DFT results

With DFT-PBEsol, we obtain for a sheet of HfSnS2Se2 a unit cell dimension a of 3.651 Å, a lattice parameter b of 6.456 Å, an average nearest-neighbour interatomic distance of 2.589 Å and a height difference Δz between the highest and lowest atoms of 3.264 Å.
With PBE+U, we obtain for K2Co2O3 [P21/c] a unit cell dimension a of 5.916 Å, a lattice parameter b of 6.184 Å, a length of lattice vector c of 6.503 Å and a conventional unit cell angle β of 115.7 deg.
With r2SCAN+rVV10, we obtain for CuGeO2 [P4mm] (at 1 GPa) a unit cell dimension a of 3.720 Å, a length of lattice vector c of 3.848 Å, a density of 5.244 g/cm³, an average nearest-neighbour interatomic distance of 1.950 Å and a mean distance between the copper site and the 4 closest atoms of 1.897 Å.
With DFT-PBEsol, we obtain for InAlN2 [P3m1] (+1% biaxial strain in the (0001) plane) a unit cell dimension a of 3.340 Å, a length of lattice vector c of 5.417 Å, a density of 5.387 g/cm³, an average nearest-neighbour interatomic distance of 1.960 Å, a minimum first-shell distance around N of 1.869 Å and a maximum first-shell bond length around nitrogen of 2.181 Å.
Calculations on Mo1 Nb1 S2 Se2 [P-6m2, #187] with rev-vdW-DF2 yield a unit cell dimension a of 3.314 Å, a length of lattice vector c of 12.49 Å, a density of 5.745 g/cm³, an average nearest-neighbour interatomic distance of 2.508 Å, a minimum first-shell distance around Nb of 2.475 Å and a maximum first-shell bond length around niobium of 2.475 Å.
Calculations on C4 Hf1 Nb1 Ta2 [Cm, #8] (under biaxial strain of -2.25% in the (001) plane) with DFT (r2SCAN) yield a unit cell dimension a of 10.34 Å, a lattice parameter b of 3.114 Å, a length of lattice vector c of 5.590 Å, a density of 12.77 g/cm³, an average nearest-neighbour interatomic distance of 2.205 Å and a minimum first-shell distance around C of 2.191 Å.
With DFT-PBEsol, we obtain for Co2 Pt1 Si6 [Immm, #71] (under biaxial strain of -0.75% in the (100) plane) a unit cell dimension a of 3.840 Å, a lattice parameter b of 5.552 Å, a length of lattice vector c of 11.34 Å, a density of 6.615 g/cm³, an average nearest-neighbour interatomic distance of 2.314 Å and a minimum first-shell distance around Si of 2.288 Å.
With DFT-PBEsol, we obtain for Bi2 Ga1 Tl1 [P4/mmm, #123] (under biaxial strain of -1% in the (001) plane) a unit cell dimension a of 4.665 Å, a length of lattice vector c of 5.051 Å, a density of 10.46 g/cm³, an average nearest-neighbour interatomic distance of 3.298 Å, a minimum first-shell distance around Tl of 3.298 Å and a maximum first-shell bond length around thallium of 3.438 Å.
Calculations on Ni1 Si2 Ti1 [P4/mmm, #123] with DFT-PBEsol yield a unit cell dimension a of 3.773 Å, a length of lattice vector c of 3.494 Å, a density of 5.433 g/cm³ and an average nearest-neighbour interatomic distance of 2.571 Å.
With DFT-PBE, we obtain for Ag1 Li2 Sn1 [Fm-3m, #225] a unit cell dimension a of 6.529 Å, a density of 5.739 g/cm³ and an average nearest-neighbour interatomic distance of 2.827 Å. Experimentally, it has a = 6.565 Å (diffraction).
With DFT-PBEsol, we obtain for Al4PAs2Sb [Pmm2] a unit cell dimension a of 4.065 Å, a lattice parameter b of 8.149 Å, a length of lattice vector c of 5.723 Å, a density of 3.596 g/cm³, an average nearest-neighbour interatomic distance of 2.444 Å and a minimum first-shell distance around P of 2.371 Å.
With DFT-PBEsol, we obtain for beta-Si3N4 (under biaxial strain of -1% in the (0001) plane) a unit cell dimension a of 7.551 Å, a length of lattice vector c of 2.924 Å, a density of 3.227 g/cm³, an average nearest-neighbour interatomic distance of 1.725 Å, a minimum first-shell distance around Si of 1.721 Å and a maximum first-shell bond length around silicon of 1.736 Å. Measurements on unstrained Si3N4 (β, P63/m) find a = 7.608, c = 2.91 Å and a density of 3.2 g/cm³ (whisker).
With DFT (r2SCAN), we obtain for KInP2S7 [C2] (-3% biaxial strain in the (010) plane) a unit cell dimension a of 8.528 Å, a lattice parameter b of 10.25 Å, a length of lattice vector c of 6.236 Å, a density of 2.716 g/cm³, an average nearest-neighbour interatomic distance of 2.189 Å and a minimum first-shell distance around P of 1.996 Å. In experiments on KInP2S7 (C2), a = 8.751, b = 9.969 Å (X-ray diffraction, on the paper's own axes). In experiments on unstrained KInP2S7 (phase not stated), the density is 2.686 g/cm³ (single crystal, calculated from X-ray cell).
With DFT-PBE, we obtain for Cl2 Mg1 Na4 Te2 [I4/mmm, #139] (-1.5% strain applied along the [110] axis) a unit cell dimension a of 5.854 Å, a length of lattice vector c of 13.80 Å, a density of 3.108 g/cm³, an average nearest-neighbour interatomic distance of 2.791 Å, a minimum first-shell distance around Cl of 2.600 Å and a maximum first-shell bond length around chlorine of 2.968 Å.
With DFT-PBE, we obtain for TiMoCoAl [Pmmm] (-3% biaxial strain in the (010) plane) a unit cell dimension a of 3.109 Å, a lattice parameter b of 4.212 Å, a length of lattice vector c of 4.155 Å, a density of 7.011 g/cm³, an average nearest-neighbour interatomic distance of 2.595 Å and a minimum first-shell distance around Co of 2.595 Å.
Calculations on NiAs-type BaO [P63/mmc] (+1% biaxial strain in the (0001) plane) with DFT-PBE yield a unit cell dimension a of 3.850 Å, a length of lattice vector c of 6.617 Å, a density of 5.995 g/cm³, an average nearest-neighbour interatomic distance of 2.771 Å, a minimum first-shell distance around Ba of 2.771 Å and a maximum first-shell bond length around barium of 2.771 Å. As measured, unstrained BaO (Fm-3m) has a density of 5.992 g/cm³.
With DFT-PBE, we obtain for Cd4 S3 Se3 Zn2 [P3m1, #156] (under biaxial strain of -0.75% in the (0001) plane) a unit cell dimension a of 4.136 Å, a length of lattice vector c of 20.75 Å, a density of 4.935 g/cm³, an average nearest-neighbour interatomic distance of 2.517 Å, a minimum first-shell distance around S of 2.354 Å and a maximum first-shell bond length around sulfur of 2.568 Å.
Calculations on defect chalcopyrite HgGa2S4 [I-4] with DFT (r2SCAN) yield a unit cell dimension a of 5.586 Å, a length of lattice vector c of 10.26 Å, a density of 4.858 g/cm³ and an average nearest-neighbour interatomic distance of 2.327 Å. Measurements on it find a = 5.52 Å (chalcopyrite type, XRD) and a density of 5 g/cm³ (defect chalcopyrite).
Calculations on Mo6InSe8 Chevrel phase with DFT-PBEsol yield a unit cell dimension a of 9.431 Å, a length of lattice vector c of 11.92 Å, a density of 7.173 g/cm³, an average nearest-neighbour interatomic distance of 2.548 Å, a minimum first-shell distance around Se of 2.499 Å and a maximum first-shell bond length around selenium of 2.690 Å.
With DFT-PBE, we obtain for Bi2 Na2 S3 Se1 [Imm2, #44] (+1.6% strain applied along the [001] axis) a unit cell dimension a of 5.714 Å, a lattice parameter b of 5.787 Å, a length of lattice vector c of 12.14 Å, a density of 5.288 g/cm³, an average nearest-neighbour interatomic distance of 2.842 Å and a minimum first-shell distance around S of 2.819 Å.
Calculations on BC8 Si with DFT-PBE yield a unit cell dimension a of 6.666 Å, a density of 2.519 g/cm³ and an average nearest-neighbour interatomic distance of 2.342 Å. Measurements on it find a = 6.636 Å (bc8) and a density of 2.559 g/cm³ (Si-III (gamma), cubic, metastable, after pressure release).
With DFT-PBE, we obtain for body-centered cubic Nb a unit cell dimension a of 3.308 Å, a density of 8.525 g/cm³, an average nearest-neighbour interatomic distance of 2.865 Å and a shortest distance between niobium and a neighbouring atom of 2.865 Å. In the lab, it shows a = 3.301 Å (bcc, 298 K) and a density of 8.57 g/cm³ (cubic, 298 K).
Calculations on Mo1 O5 V1 [P4/n, #85] (under biaxial strain of -2.4% in the (001) plane) with rev-vdW-DF2 yield a unit cell dimension a of 6.435 Å, a length of lattice vector c of 4.390 Å, a density of 4.144 g/cm³, an average nearest-neighbour interatomic distance of 1.733 Å, a minimum first-shell distance around V of 1.616 Å and a maximum first-shell bond length around vanadium of 1.616 Å. As measured, unstrained Mo1 O5 V1 (P4/n) has a = 6.608, c = 4.265 Å.
With DFT-PBE, we obtain for Ag1 Al1 Cu1 Pt1 [Pmmm, #47] (+1.2% strain applied along the [001] axis) a unit cell dimension a of 3.618 Å, a lattice parameter b of 3.889 Å, a length of lattice vector c of 4.229 Å, a density of 10.98 g/cm³, an average nearest-neighbour interatomic distance of 2.656 Å and a minimum first-shell distance around Cu of 2.656 Å.
Calculations on ordered NiGe0.5Si0.5 [Pmn21, #31] (-1.2% strain applied along the [001] axis) with DFT-PBE yield a unit cell dimension a of 3.411 Å, a lattice parameter b of 5.338 Å, a length of lattice vector c of 5.672 Å, a density of 7.013 g/cm³, an average nearest-neighbour interatomic distance of 2.321 Å and a minimum first-shell distance around Ge of 2.366 Å.
With rVV10, we obtain for WMo3Te8 [Pmm2] a unit cell dimension a of 3.599 Å, a lattice parameter b of 14.23 Å, a length of lattice vector c of 6.233 Å, a density of 7.765 g/cm³, an average nearest-neighbour interatomic distance of 2.765 Å and a minimum first-shell distance around Mo of 2.765 Å.
With PBE+U, we obtain for Bi2 Mn2 O7 Rb2 [P-3m1, #164] a unit cell dimension a of 6.159 Å and a length of lattice vector c of 8.606 Å.
With rev-vdW-DF2, we obtain for alpha-PbO [P4/nmm, #129] (under biaxial strain of -1% in the (001) plane) a unit cell dimension a of 3.992 Å, a length of lattice vector c of 5.120 Å, a density of 9.084 g/cm³, an average nearest-neighbour interatomic distance of 2.332 Å, a minimum first-shell distance around O of 2.332 Å and a maximum first-shell bond length around oxygen of 2.332 Å. In experiments on unstrained PbO (red, tetragonal, P4/nmm), the density is 9.28 g/cm³ (293 K). In experiments on unstrained PbO (tetragonal, P4/nmm), a = 3.976, c = 5.023 Å.
Calculations on Al1 B7 N8 [P-6m2, #187] (under 3 GPa pressure) with PBE+D3(BJ) yield a unit cell dimension a of 2.602 Å, a length of lattice vector c of 24.98 Å, a density of 2.434 g/cm³, an average nearest-neighbour interatomic distance of 1.502 Å, a minimum first-shell distance around N of 1.502 Å and a maximum first-shell bond length around nitrogen of 1.502 Å.
Calculations on Cd2 S2 Se1 Zn1 [Imm2, #44] (-1.2% strain applied along the [010] axis) with DFT-PBEsol yield a unit cell dimension a of 4.069 Å, a lattice parameter b of 12.01 Å, a length of lattice vector c of 5.843 Å, a density of 5.039 g/cm³, an average nearest-neighbour interatomic distance of 2.407 Å and a minimum first-shell distance around Zn of 2.313 Å.
Calculations on ordered W0.5Mo0.5O3 [Pmc21, #26] with rev-vdW-DF2 yield a unit cell dimension a of 3.740 Å, a lattice parameter b of 3.842 Å, a length of lattice vector c of 14.17 Å, a density of 6.128 g/cm³, an average nearest-neighbour interatomic distance of 1.788 Å and a minimum first-shell distance around O of 1.678 Å.
Calculations on P2 Te3 [Pnma, #62] (under biaxial strain of -2% in the (100) plane) with PBE+D3(BJ) yield a unit cell dimension a of 10.45 Å, a lattice parameter b of 3.762 Å, a length of lattice vector c of 12.67 Å, a density of 5.932 g/cm³, an average nearest-neighbour interatomic distance of 2.558 Å and a minimum first-shell distance around Te of 2.538 Å.